formula  symmetry  system  functional  remark  result  measured
Ni5Pt  P2/m, monoclinic  -  PBE  -  density of states within about 0.2 eV of the Fermi level 1.667 states/eV per atom; spin polarisation near the Fermi level -74.60 %; largest spin moment on one atom 0.716 μB  -
T2-Al2C2Mg  P-3m1, trigonal  -  rSCAN  -  volume 11.3 Å³/atom  volume = 11.49 Å³/atom (298 K, diffraction)
ordered Sn1.5Ge0.5C  P63mc, hexagonal  (0001) in-plane biaxial strain of -1.5%  r2SCAN  -  strain normal to the (0001) plane 0.657 %  -
Ag2F6Pt  P-3m1, trigonal  -  PBE  doubtful  mean electron mass 0.49 m_e  -
Li2MgNi  P-43m, cubic  -  PBE  -  volume 14.9 Å³/atom  -
CCr2GaSm  Cmcm, orthorhombic  -  PBE  -  volume 15.0 Å³/atom  -
rutile-type F2Ni  -  -  CHGNet 0.3.0 (machine-learned potential)  -  volume 11.5 Å³/atom  volume = 11.12 Å³/atom (diffraction)
La3Sn4  Cmcm, orthorhombic  -  PBE  -  lattice constant a 4.579 Å; lattice constant b 11.99 Å; lattice constant c 16.03 Å; density 6.725 g/cm³; mean distance to the nearest neighbour 3.149 Å; shortest distance from La to its first shell of neighbours 3.243 Å  a = 4.514, b = 11.904, c = 15.838 Å (single crystal, single-crystal X-ray diffraction, on the paper's own axes)